First-principles data

AsBInP (space group #31) | DFT (PBEsol) | compression modulus 90 GPa
Pb2SeTe (space group Pmn21) | HSE12 | calculated minimum direct band gap 1.052 eV; vs observed: PbSe0.5Te0.5 (alloy, Fm-3m): band gap 0.3 eV (300 K, optical gap)
Hf4Pt3Pd (space group Pm) | DFT (PBEsol) | elastic Debye temperature θD 239.9 K
delafossite YCuO2 (space group R-3m) | B3LYP | calculated band gap Eg 4.5 eV; vs observed: YCuO2 (phase not stated): optical gap 3.5 eV